Simulation summary

[DD-PBE0+SOC] rhombohedral CsNbCl6 in R-3, no. 148, at 6 GPa: calculated bandgap energy = 3.8 eV
[DFT-HSE06] delafossite PtCoO2, +4.5% shear strain between [1-100] and [11-20]: calculated bandgap energy = 0.0 eV; vs measured: unstrained PtCoO2 (delafossite 3R, R-3m): band gap 0 eV (metallic, no gap)
[r²SCANh] trigonal Cs4Sn3PbSb4 in P3m1, no. 156, -1.6% biaxial strain in the (10-10) plane: calculated bandgap energy = 0.5 eV
[DFT-PBEsol] orthorhombic RbIO3 in Pmn21, no. 31: calculated bandgap energy = 2.3 eV; vs measured: RbIO3 (R3m): optical gap 4.0 eV (at an unstated temperature)
[r²SCAN+D3(BJ)] monoclinic AlSeF in C2/m, no. 12: calculated bandgap energy = 4.0 eV
[DFT-HSE06] tetragonal ZrTiNb2Si2 in P4mm, no. 99: calculated bandgap energy = 0.0 eV
[DFT-HSE06] tetragonal Ti2Cd in I4/mmm, no. 139: calculated bandgap energy = 0.0 eV
[DFT-HSE06] BaO in F-43m: calculated bandgap energy = 3.5 eV; vs measured: BaO (Fm-3m): band gap 4.2 eV (single crystal)
[HSE12s] orthorhombic Sc2Ru3Ga in Cmmm, no. 65, on the lattice of Sc2Ru3Sn: calculated bandgap energy = 0.0 eV
[HSE12] trigonal Mg3Mn3Se4Te2 in P3m1, no. 156, on the lattice of Mg3Zn3Se4Te2: calculated bandgap energy = 1.8 eV
[DFT-HSE06] LiYPdGe in F-43m: calculated bandgap energy = 0.6 eV
[WC] tetragonal MgZn4S3Te2 in I-4m2, no. 119: calculated bandgap energy = 1.2 eV
[r²SCAN+rVV10] LiF in I4/mmm: calculated bandgap energy = 7.7 eV; vs measured: LiF (Fm-3m): band gap 14.2 eV
[DFT-HSE06] orthorhombic Ga5Sn in Cmmm, no. 65 (remark: doubtful: it relaxed to a cell whose proportions differ from the given one's by over 8%): calculated bandgap energy = 0.0 eV
[HSE06+D3(BJ)] Zr2SSe2Te in P3m1, on the lattice of Sn2SSe2Te: calculated bandgap energy = 0.2 eV
[DFT (LDA)] rhombohedral Cd2Zn3S2Se3 in R3m, no. 160: calculated bandgap energy = 0.7 eV
[DFT-HSE06] orthorhombic ScGaAlN3 in Imm2, no. 44, at 7.5 GPa: calculated bandgap energy = 3.0 eV
[BEEF-vdW] rhombohedral In2Al2PAs3 in R3m, no. 160: calculated bandgap energy = 0.5 eV
[DFT-PBEsol] monoclinic K2Na2SnO4 in C2/m, no. 12, on the lattice of K2Na2PbO4: calculated bandgap energy = 1.3 eV
[DFT-HSE06] tetragonal Cd2Zn3O5 in I-4m2, no. 119: calculated bandgap energy = 1.6 eV; vs measured: Cd0.4Zn0.6O (alloy, wurtzite, P63mc): optical gap 2.95 eV (direct, electrodeposited polycrystalline film, optical transmission)
[DFT-HSE06] rhombohedral K2TlAsBr6 in R3, no. 146: calculated bandgap energy = 2.3 eV
[r²SCAN+D3(BJ)-ATM] tetragonal CaSr3S4 in P4/mmm, no. 123, +1.5% biaxial strain in the (100) plane: calculated bandgap energy = 2.8 eV
[DFT-HSE06] rhombohedral CdHg4S3Te2 in R3m, no. 160: calculated bandgap energy = 0.0 eV
[rSCAN] MgCd2HgS4 in Pm, +2.4% uniaxial strain along [001]: calculated bandgap energy = 1.4 eV